DFT results

- cesium tantalum sulfide (Cs3TaS4) (I-42m): GGA-PBEsol atomic volume 43.8 Å3/atom; vs expt.: Cs3TaS4 (Pnma): volume = 35.46 Å³/atom (153 K, diffraction)
- SnSi4C3Ge2 (Imm2), (100) in-plane biaxial strain of +0.5%: GFN1-xTB (tight binding) atomic volume 16.5 Å3/atom
- platinum indium germanide (Pt5InGe) (P4/mmm), (001) in-plane biaxial strain of +1.5%: MACE-MPA-0 (machine-learned potential) atomic volume 16.8 Å3/atom
- Sc2OsPd (P4/mmm): OFR2 atomic volume 16.8 Å3/atom
- Lu2SSe2 (C2): GGA-PBEsol (remark: doubtful: it relaxed to a cell whose proportions differ from the given one's by over 8%) atomic volume 25.4 Å3/atom
- lithium calcium silver chloride (LiCa2AgCl6) (R3): vdW-DF atomic volume 26.5 Å3/atom
- CsIBr6 (C2/m): WC atomic volume 39.6 Å3/atom
- BaCrPO6 (P312): MACE-MPA-0 (machine-learned potential) atomic volume 13.3 Å3/atom
- intermetallic Pd5AuSn3 (P63/mcm), at 2.5 gigapascals: r²SCAN atomic volume 16.9 Å3/atom
- Ca3RhCu (P21/m), +1.6% biaxial strain in the (100) plane: r²SCAN atomic volume 25.1 Å3/atom
- erbium platinum antimonide (ErPtSb) (F-43m): PET-OMat-S (machine-learned potential) atomic volume 23.7 Å3/atom
- sodium silver bismuth sulfide (Na2AgBiS4) (I-4): r²SCAN atomic volume 27.6 Å3/atom
- AsTe (Fm-3m): DFT-LDA atomic volume 25.4 Å3/atom
- calcium zinc oxide (Ca4ZnO5) (I4), (001) in-plane biaxial strain of +0.5%: GGA-PBEsol atomic volume 12.9 Å3/atom
- silver indium selenide (AgInSe2) (R-3m): GGA-PBEsol atomic volume 21.7 Å3/atom; vs expt.: AgInSe2 (I-42d): volume = 27.27 Å³/atom (diffraction)
- intermetallic Sm2Mn2In (P4/mbm): GGA-PBE atomic volume 23.0 Å3/atom
- rubidium potassium iodide (Rb4KI5) (Immm): GGA-PBEsol atomic volume 47.5 Å3/atom
- SrCa2Te3 (C2/c): HSE atomic volume 34.2 Å3/atom
- intermetallic MnAl (Pm-3m): LAK atomic volume 14.4 Å3/atom
- hexagonal ZrO, at 5 gigapascals: GGA-PBEsol atomic volume 12.3 Å3/atom; vs expt.: ZrO (Fm-3m) at ambient pressure: volume = 12.33 Å³/atom (diffraction)
- Cd3Zn5S6Te2 (P3m1), (0001) in-plane biaxial strain of -0.8%: r²SCAN atomic volume 23.7 Å3/atom
- gray tin (Sn): rev-vdW-DF2 atomic volume 36.1 Å3/atom; vs expt.: volume = 34.19 Å³/atom (diffraction)
- CIP (Pmmn): HSE06+D3 atomic volume 36.9 Å3/atom
- NaSb3O4Br2 (Amm2): PBEsol+D3(BJ) atomic volume 16.9 Å3/atom
- calcium zinc silicide (CaZnSi) (P63/mmc): optPBE-vdW atomic volume 21.4 Å3/atom
- CsRb2MnO4 (I-42m), at 1.5 GPa: GGA-PBEsol atomic volume 20.2 Å3/atom
- MgSc2GeO6 (P-6m2): HSE atomic volume 11.1 Å3/atom
- intermetallic NiCu4Ag2In2 (C2/m): PET-OMat-S (machine-learned potential) atomic volume 15.1 Å3/atom
- intermetallic V2Fe3Sn3 (Pmmm): SevenNet-0 (machine-learned potential) atomic volume 15.3 Å3/atom
- Nb3Mo2CrC2N4 (Cm): MACE-MPA-0 (machine-learned potential) atomic volume 10.5 Å3/atom
- intermetallic Ba2Cu4Sn3Bi (P-4m2): PET-MAD-S 1.6 (machine-learned potential) atomic volume 24.2 Å3/atom
- niobium cobalt nickel silicide (Nb3Co2NiSi3) (P3m1): SevenNet-l3i5 (machine-learned potential) atomic volume 15.3 Å3/atom